1. rhombohedral Bi2FeO6Ru (R3, no. 146), -1.2% biaxial strain parallel to (0001): PBE (remark: not the ground state) density of states N(E) averaged over approximately E_F ± 0.2 eV 0.679 states/eV per atom, largest on-site spin moment 3.444 μB, half-trace of the in-plane stress tensor (compression negative) -2.614 GPa
2. FeGa2Te4 (P-42m), +2% biaxial strain in the (001) plane: PBE lattice parameter a 6.094 angstrom, lattice constant c 5.973 angstrom, D_calc 5.283 g/cc, mean nearest-neighbor separation 2.630 angstrom, distance from tellurium to the closest atom in its first coordination shell 2.600 angstrom, maximum distance from Te to its first-shell neighbors 2.704 angstrom
3. spinel S2Ti, at 4 GPa: GFN1-xTB (tight binding) (remark: doubtful: so small a gap may close between the k-points) calculated bandgap 0.10 eV; vs experiment: S2Ti (1T, P-3m1) at ambient pressure: band gap = 0.17 eV
4. rutile MnO2, +2.4% biaxial strain parallel to (001): PBEsol D(E_F) 0.250 states/eV per atom, largest on-site spin moment 2.146 μB, elastic strain energy 13.84 meV per atom, half-trace of the in-plane stress tensor (compression negative) 9.880 GPa; vs experiment: unstrained MnO2 (P42/mnm): ordered moment = 2.34 μB (for Mn)
5. tetragonal AlVZn2 (P4/mmm, no. 123), -3% biaxial strain parallel to (100): PBEsol density of states N(E) averaged over approximately E_F ± 0.2 eV 0.327 states/eV per atom, mean magnitude of the group velocity on the Fermi surface 4.468 10⁵ m/s, elastic strain energy 23.84 meV per atom, half-trace of the in-plane stress tensor (compression negative) -9.345 GPa
6. rhombohedral PbSe2Sr (R-3m, no. 166), with the lattice vectors of CaPbSe2: LDA frequency of the lowest Γ-point optical mode (negative values denote imaginary frequencies) 80.16 cm^-1
7. Sr2TiNbO6 (P4/mmm), at 2 GPa: PBEsol density of states N(E) averaged over approximately E_F ± 0.2 eV 0.195 states/eV per atom
8. monoclinic CoGe4Ni2Ru (Pm, no. 6): MACE-MPA-0 (machine-learned potential) frequency of the lowest Γ-point optical mode (negative values denote imaginary frequencies) 70.72 cm^-1